## Sn2Cu3Co3 (space group No. 6)
MACE-MPA-0 (machine-learned potential) results
remark: doubtful: it relaxed to a cell whose proportions differ from the given one's by over 8%
elastic constant C44: 95.21 GPa
Poisson's ratio (Hill average): 0.379
longitudinal speed of sound in a polycrystal: 4.645 km/s
transverse speed of sound in a polycrystal: 2.053 km/s
elastic Debye temperature: 290.7 K

## C10H11NTe (space group No. 2), at 4 GPa
r2SCAN+D4+SOC results
volume: 8.6 Å³ per atom
expt.: C10H11NTe (P-1) at ambient pressure: volume 11.24 Å³/atom (294 K, diffraction)